Q: What does r2SCAN+D3(BJ) give for Nb substituting for Mo (next to 5 S and 1 Se) in Mo4S4Se3Te (Pm) (12.5% Nb)?
A: The unit-cell edge length a is 5.687 Å, the lattice constant b is 3.291 Å, the unit-cell parameter c is 12.68 Å, the average distance from the impurity site to the 6 nearest atoms is 2.472 Å and the volume change per atom is 0.281 %.

Task: estimate the r2SCAN meta-GGA result for neutral antisite C on the N sublattice (C_{N}) (site 1 of 6) in ordered Hf₃Zr₀.₅Ti₀.₅CN₃ (No. 6) (simulation box of 32 atoms).
Answer: density of states within about 0.4 eV of the Fermi energy 0.291 states/eV per atom

Experimentally, Zn3In2S6 (P3m1) has a band gap of 2.8 eV (optical absorption).
Task: estimate the PBE0 result for Zn3In2S6 (P3m1).
Answer: calculated largest spacing between adjacent energy levels near the Fermi level 1.522 eV and calculated energy of the lowest unoccupied state relative to the highest occupied state 1.522 eV

Q: What does DFT (PBE) give for the (11-20) surface of Nb4C2PS (P-6m2) (8.3 Å film)?
A: The density of states within about 0.2 eV of the Fermi energy is 0.619 states/eV per atom.

Task: estimate the DFT-LDA result for a neutral missing O atom (V_{O}) (6-fold site) in KNbO₃ (No. 6) (simulation box of 30 atoms) (remark: doubtful).
Answer: total magnetization of the cell 0.001 Bohr magnetons

Task: estimate the DFT (PBEsol) result for NiAl₆ (No. 166).
Answer: mean atomic volume 15.0 Å3/atom

Task: estimate the PET-MAD-S 1.6 (machine-learned potential) result for Li₂HCl (No. 166).
Answer: mean atomic volume 13.2 Å3/atom

Task: estimate the PET-OMAD-S (machine-learned potential) result for In₃Al₂NAs₄ (No. 160).
Answer: mean atomic volume 23.3 Å3/atom

Task: estimate the r2SCAN meta-GGA result for a neutral missing Y atom (V_{Y}) (3-fold site) in Y₂Sc₂Si₃ (No. 187) (simulation box of 28 atoms).
Answer: density of states within about 0.4 eV of the Fermi energy 0.505 states/eV per atom

Task: estimate the rSCAN result for BaSrZrTiO6 (Pmmm).
Answer: electron effective mass 0.64 m_0

Task: estimate the DFT-LDA result for spinel ZnIn₂O₄ (No. 227).
Answer: electron effective mass 0.18 m_0

Q: What does DFT (PBE) give for the tetragonal scheelite BiVO₄ (001) surface (t_film = 5.8 Å)?
A: The electron affinity χ is 4.64 eV.

Task: estimate the DFT (PBEsol) result for a neutral C vacancy in LaCo2C2 (I4/mmm) (25-atom cell).
Answer: average outward displacement of the defect's nearest neighbors 0.053 Å and largest displacement magnitude among host-lattice atoms 0.057 Å

Q: What does DFT-LDA give for Ti₂Ag (No. 139)?
A: The density of states within about 0.2 eV of the Fermi energy is 0.740 states/eV per atom and the mean Fermi speed is 3.295 10⁵ m/s.

Task: estimate the DFT (PBEsol) result for the ordered Hf₀.₅Ti₀.₅Si (100) surface (No. 31) (t_film = 9.2 Å).
Answer: density of states within about 0.2 eV of the Fermi energy 0.477 states/eV per atom

Q: What does WC give for the NaCl-type YAs (001) surface (t_film = 11.5 Å)?
A: The density of states within about 0.2 eV of the Fermi energy is 0.087 states/eV per atom.